chalcopyrite copper gallium telluride (I-42d); Hartree-Fock+SOC; volume 32 Å³ per atom
monoclinic ordered Ba0.25Sr0.5Ca0.25Te (P2/m); PET-OMAD-S+D3(BJ) (machine-learned potential); volume 35 Å³ per atom
orthorhombic TaNb2Hg6In3 (Cmmm); PET-OMAD-S (machine-learned potential); volume 22 Å³ per atom
Cu (R-3m); MEAM (force field); volume 12 Å³ per atom [measured: Cu (Fm-3m): volume 11.81 Å³/atom (diffraction)]
monoclinic Hf3S2Se2Te2 (C2/m); rVV10; volume 27 Å³ per atom
orthorhombic ordered Cd0.25Hg0.75S0.25Te0.75 (Amm2), under biaxial strain of +0.8% in the (001) plane; DFT-PBEsol; volume 32 Å³ per atom
hexagonal yttrium dialuminide (YAl2) (P6/mmm), under biaxial strain of -2% in the (0001) plane; DFT (r2SCAN); volume 21 Å³ per atom
InGaS2 (R3m), -1% uniaxial strain along [0001]; PET-OMat-S+D3(BJ) (machine-learned potential); volume 24 Å³ per atom
rhombohedral Al5N2As3 (R3m); DFT-PBEsol; volume 17 Å³ per atom
tetragonal SrCdWMoO8 (I-4); DFT-PBEsol; volume 13 Å³ per atom
cubic Ni2AuAg (Fm-3m); AM05; volume 13 Å³ per atom
CaIrSn (P4/nmm), at 6 GPa; hybrid DFT (HSE06); volume 22 Å³ per atom
CaBe2N2 (I4/mcm); DFT-PBEsol; volume 10 Å³ per atom [measured: volume 10.64 Å³/atom (diffraction)]
orthorhombic BaLaAgS3 (Cmcm), +1.5% strain applied along the [001] axis; r²SCAN+SOC; volume 27 Å³ per atom
rhombohedral SrNi2Cd (R-3m); hybrid DFT (HSE06); volume 21 Å³ per atom
4H-Ag (P63/mmc), +1% biaxial strain in the (0001) plane; GFN1-xTB (tight binding); volume 19 Å³ per atom [measured: unstrained Ag (P63/mmc): volume 18.04 Å³/atom (diffraction)]
ferroelectric LiNbO3 (R3c), at 3 GPa; PET-OMat-S (machine-learned potential); volume 11 Å³ per atom [measured: LiNbO3 (R3c) at ambient pressure: volume 10.62 Å³/atom (293 K, diffraction)]
rhombohedral ordered Cd0.2Hg0.8Se0.2Te0.8 (R3m), under biaxial strain of +4.5% in the (11-20) plane; HSE12s; volume 36 Å³ per atom
monoclinic NiAu3 (C2/m); EAM (force field); volume 16 Å³ per atom
Ba2LaPdO6 (Fm-3m); r²SCAN+rVV10; volume 16 Å³ per atom
monoclinic ordered Mg1.5Zn0.5SiO4 (Cm), +2% strain applied along the [001] axis; rigid-ion Morse (force field); volume 9 Å³ per atom
tetragonal ordered LiMg0.5Hg0.5As (P-4m2); SOGGA; volume 20 Å³ per atom
BaZrO3 (I4/mcm); MACE-MPA-0 (machine-learned potential); volume 15 Å³ per atom [measured: BaZrO3 (Pm-3m): volume 14.73 Å³/atom (diffraction)]
SnReS2Se2 (P-6m2); SCAN+rVV10; volume 22 Å³ per atom
vanadium dioxide(R), at p = 2.5 GPa; DFT-PBEsol; volume 10 Å³ per atom [measured: VO2 (P42/mnm) at ambient pressure: volume 9.77 Å³/atom (diffraction)]
HfZrLiAg (P4mm); r²SCAN+SOC; volume 20 Å³ per atom
Mg3SeTe2 (I-4m2); DFT (LDA); volume 30 Å³ per atom
orthorhombic Pt4AgCu5 (Pmmm); EAM (force field); volume 13 Å³ per atom
CsSnFBr2 (P21/m), at 3 GPa; MACE-MPA-0 (machine-learned potential); volume 29 Å³ per atom
MoNiCu2 (P4mm); r²SCAN+rVV10; volume 12 Å³ per atom
rhombohedral ordered Ga0.6Al0.4Sb (R3m); DFT (r2SCAN); volume 29 Å³ per atom
tetragonal cadmium diarsenide (CdAs2) (I4122), -2.25% strain applied along the [110] axis; PET-OMat-S (machine-learned potential); volume 26 Å³ per atom